Simulation summary

Crystal	Space group	System	Functional	Remark	Result	observed
C2KO6Sc	R-3	-	MACE-MPA-0+D3(BJ) (machine-learned potential)	-	shear modulus (Hill average) 23.10 GPa; Young's modulus (Hill average) 59.91 GPa; elastic constant C11 131.3 GPa; elastic constant C12 33.46 GPa; elastic constant C13 36.71 GPa; elastic constant C33 41.26 GPa	-
magnesium mercury zinc selenide (MgHg4Zn3Se8)	P3m1	-	PET-MAD-S 1.6 (machine-learned potential)	-	shear modulus (Hill average) 17.73 GPa; Young's modulus (Hill average) 47.64 GPa; elastic constant C11 72.38 GPa; elastic constant C12 40.25 GPa; elastic constant C13 34.48 GPa; elastic constant C33 94.21 GPa	-
zirconium rhodium palladium phosphide (Zr4RhPdP2)	Pm	-	PET-OMat-S (machine-learned potential)	-	shear modulus (Hill average) 55.27 GPa; Young's modulus (Hill average) 147.0 GPa; Poisson's ratio (Hill average) 0.330; longitudinal speed of sound in a polycrystal 5.462 km/s; transverse speed of sound in a polycrystal 2.754 km/s; elastic Debye temperature 350.0 K	-
Sc2NiGa intermetallic	P4/mmm	-	DFT (r2SCAN)	doubtful: differences from other cells or methods may come from unequal k-meshes, smearings or other settings	shear modulus (Hill average) 45.92 GPa; Young's modulus (Hill average) 119.4 GPa; elastic constant C11 148.2 GPa; elastic constant C12 71.46 GPa; elastic constant C13 82.32 GPa; elastic constant C33 125.7 GPa	-
K2Sn2O5	C2/m	-	MACE-MPA-0 (machine-learned potential)	-	shear modulus (Hill average) 11.87 GPa; Young's modulus (Hill average) 32.63 GPa; Poisson's ratio (Hill average) 0.374; longitudinal speed of sound in a polycrystal 3.926 km/s; transverse speed of sound in a polycrystal 1.759 km/s; elastic Debye temperature 221.3 K	-
Hg6STe5	P3m1	-	Stillinger-Weber (force field)	-	shear modulus (Hill average) 15.45 GPa; Young's modulus (Hill average) 41.66 GPa; elastic constant C11 68.04 GPa; elastic constant C12 37.00 GPa; elastic constant C13 32.85 GPa; elastic constant C33 70.67 GPa	-
gallium aluminum antimonide (GaAl2Sb3)	P3m1	-	optPBE-vdW	-	shear modulus (Hill average) 27.95 GPa; Young's modulus (Hill average) 69.91 GPa; elastic constant C11 88.27 GPa; elastic constant C12 30.87 GPa; elastic constant C13 19.77 GPa	-
Co3AgAu3 intermetallic	I4mm	-	EAM (force field)	-	shear modulus (Hill average) 39.82 GPa; Young's modulus (Hill average) 110.3 GPa; elastic constant C11 205.9 GPa; elastic constant C12 128.8 GPa; elastic constant C13 149.4 GPa; elastic constant C33 172.6 GPa	-
PtTi7 intermetallic	Fm-3m	-	EAM (force field)	-	shear modulus (Hill average) 32.46 GPa; Young's modulus (Hill average) 88.54 GPa; elastic constant C11 127.8 GPa; elastic constant C12 98.92 GPa; elastic constant C44 55.32 GPa; Poisson's ratio (Hill average) 0.364	-
pyrite-type O2Pb	-	-	DFT (r2SCAN)	-	shear modulus (Hill average) 65.49 GPa; Young's modulus (Hill average) 173.0 GPa; elastic constant C11 232.3 GPa; elastic constant C12 125.0 GPa; elastic constant C44 74.79 GPa; Poisson's ratio (Hill average) 0.321	-
Cs2CdGeO4	I-4	-	DFT-PBEsol	-	shear modulus (Hill average) 17.50 GPa; Young's modulus (Hill average) 47.35 GPa; elastic constant C11 106.7 GPa; elastic constant C12 33.93 GPa; elastic constant C13 46.25 GPa	-
barium tin oxide (Ba2SnO4)	Fddd	-	MACE-MPA-0 (machine-learned potential)	-	shear modulus (Hill average) 20.31 GPa; Young's modulus (Hill average) 54.47 GPa; Poisson's ratio (Hill average) 0.341; longitudinal speed of sound in a polycrystal 4.038 km/s; transverse speed of sound in a polycrystal 1.983 km/s; elastic Debye temperature 240.3 K	-
Mo3Al4 intermetallic	I4/mmm	using the Fe3Al4 cell parameters	SevenNet-l3i5 (machine-learned potential)	-	shear modulus (Hill average) 68.79 GPa; Young's modulus (Hill average) 193.7 GPa; elastic constant C11 363.5 GPa; elastic constant C12 341.4 GPa; elastic constant C13 316.8 GPa; elastic constant C33 532.1 GPa	-
PtCo2Cu2Al5	C2/m	-	MACE-MPA-0 (machine-learned potential)	-	shear modulus (Hill average) 67.67 GPa; Young's modulus (Hill average) 175.1 GPa; Poisson's ratio (Hill average) 0.294; longitudinal speed of sound in a polycrystal 5.791 km/s; transverse speed of sound in a polycrystal 3.128 km/s; elastic Debye temperature 433.3 K	-
Sc4LiZnGa2 intermetallic	P4/mmm	-	SevenNet-0 (machine-learned potential)	-	shear modulus (Hill average) 13.38 GPa; Young's modulus (Hill average) 37.75 GPa; elastic constant C11 95.24 GPa; elastic constant C12 48.86 GPa; elastic constant C13 67.49 GPa; elastic constant C33 78.38 GPa	-
Gd3Fe5O12	Ia-3d	-	DFT (r2SCAN)	-	shear modulus (Hill average) 71.78 GPa; Young's modulus (Hill average) 188.0 GPa; elastic constant C11 264.4 GPa; elastic constant C12 114.5 GPa; elastic constant C44 69.71 GPa; largest spin moment on one atom 6.957 μB	C11 273.1 GPa (garnet, 298 K), C12 125 GPa (garnet, 298 K), C44 74.1 GPa (ultrasonic velocities)
Pt2Pd5	C2/m	-	SevenNet-l3i5 (machine-learned potential)	-	shear modulus (Hill average) 57.99 GPa; Young's modulus (Hill average) 158.4 GPa; Poisson's ratio (Hill average) 0.366; longitudinal speed of sound in a polycrystal 4.400 km/s; transverse speed of sound in a polycrystal 2.025 km/s; elastic Debye temperature 272.6 K	-
HfO6SrTe	P312	-	DFT-PBEsol	-	shear modulus (Hill average) 44.22 GPa; Young's modulus (Hill average) 114.8 GPa; elastic constant C11 217.8 GPa; elastic constant C12 109.8 GPa; elastic constant C13 52.02 GPa	-
indium mercury telluride (In2HgTe2)	P21/m	-	PET-OMAD-S (machine-learned potential)	-	shear modulus (Hill average) 9.54 GPa; Young's modulus (Hill average) 26.16 GPa; Poisson's ratio (Hill average) 0.371; longitudinal speed of sound in a polycrystal 2.456 km/s; transverse speed of sound in a polycrystal 1.113 km/s; elastic Debye temperature 120.8 K	-
Sc3Ir2Cd3 intermetallic	P-62m	-	MACE-MPA-0 (machine-learned potential)	-	shear modulus (Hill average) 37.98 GPa; Young's modulus (Hill average) 100.2 GPa; elastic constant C11 157.0 GPa; elastic constant C12 72.13 GPa; elastic constant C13 64.68 GPa; elastic constant C33 123.4 GPa	-
Mg2SeTe5Zn4	P3m1	-	PET-OMat-S (machine-learned potential)	-	shear modulus (Hill average) 17.03 GPa; Young's modulus (Hill average) 44.61 GPa; elastic constant C11 64.55 GPa; elastic constant C12 26.39 GPa; elastic constant C13 23.29 GPa; elastic constant C33 77.02 GPa	-
hafnium tantalum carbide (HfTa3C4)	C2/m	-	MACE-MPA-0 (machine-learned potential)	-	shear modulus (Hill average) 227.8 GPa; Young's modulus (Hill average) 563.8 GPa; Poisson's ratio (Hill average) 0.237; longitudinal speed of sound in a polycrystal 6.882 km/s; transverse speed of sound in a polycrystal 4.039 km/s; elastic Debye temperature 591.7 K	-
titanium gallium sulfide (Ti6Ga2S)	Fm-3m	-	MACE-MPA-0 (machine-learned potential)	-	shear modulus (Hill average) 33.56 GPa; Young's modulus (Hill average) 91.78 GPa; elastic constant C11 134.7 GPa; elastic constant C12 105.6 GPa; elastic constant C44 58.10 GPa; Poisson's ratio (Hill average) 0.367	-
AsSSc4SeTe	Imma	Imma-type order, 100% pairs of dissimilar atoms	MACE-MPA-0 (machine-learned potential)	-	shear modulus (Hill average) 50.44 GPa; Young's modulus (Hill average) 124.1 GPa; highest zone-centre vibration of the computed cell 319.9 cm⁻¹; energy relative to the P2/m order 4.781 meV/atom; Poisson's ratio (Hill average) 0.230; longitudinal speed of sound in a polycrystal 5.418 km/s	-
chromium aluminum fluoride (CrAlF6)	Fm-3m	-	MACE-MPA-0 (machine-learned potential)	-	shear modulus (Hill average) 67.95 GPa; Young's modulus (Hill average) 169.3 GPa; elastic constant C11 267.7 GPa; elastic constant C12 32.60 GPa; elastic constant C44 46.29 GPa; Poisson's ratio (Hill average) 0.246	-
GeIr4Si	Pmn21	using the Co4SiGe cell parameters	SevenNet-0 (machine-learned potential)	-	shear modulus (Hill average) 145.3 GPa; Young's modulus (Hill average) 401.8 GPa; Poisson's ratio (Hill average) 0.383; longitudinal speed of sound in a polycrystal 5.969 km/s; transverse speed of sound in a polycrystal 2.602 km/s; elastic Debye temperature 390.8 K	-
cubic CsSnCl3	Pm-3m	-	DFT-PBEsol	-	shear modulus (Hill average) 10.80 GPa; Young's modulus (Hill average) 28.49 GPa; elastic constant C11 60.20 GPa; elastic constant C12 9.40 GPa; elastic constant C44 5.57 GPa	-
calcium cadmium oxide (Ca2CdO3)	P-3m1	-	SevenNet-0+D3(BJ) (machine-learned potential)	-	shear modulus (Hill average) 58.00 GPa; Young's modulus (Hill average) 149.4 GPa; elastic constant C11 203.0 GPa; elastic constant C12 80.59 GPa; elastic constant C13 75.33 GPa; elastic constant C33 188.7 GPa	-
Co2PtPd8 intermetallic	C2/m	-	EAM (force field)	-	shear modulus (Hill average) 61.16 GPa; Young's modulus (Hill average) 166.4 GPa; Poisson's ratio (Hill average) 0.361; longitudinal speed of sound in a polycrystal 4.750 km/s; transverse speed of sound in a polycrystal 2.217 km/s; elastic Debye temperature 307.5 K	-
Br4GeRb2	I4/mmm	-	PET-MAD-S 1.6 (machine-learned potential)	-	shear modulus (Hill average) 7.98 GPa; Young's modulus (Hill average) 20.88 GPa; elastic constant C11 42.12 GPa; elastic constant C12 5.77 GPa; elastic constant C13 8.44 GPa; elastic constant C33 33.93 GPa	-
Ba3La6CoIr2 intermetallic	P-31m	-	MACE-MPA-0 (machine-learned potential)	-	shear modulus (Hill average) 10.58 GPa; Young's modulus (Hill average) 27.65 GPa; elastic constant C11 48.28 GPa; elastic constant C12 22.35 GPa; elastic constant C13 13.53 GPa; elastic constant C33 29.69 GPa	-
Rb3K2LiBi2	R-3m	-	DFT-PBEsol	-	shear modulus (Hill average) 5.48 GPa; Young's modulus (Hill average) 14.23 GPa; elastic constant C11 25.13 GPa; elastic constant C12 8.99 GPa; elastic constant C13 2.41 GPa	-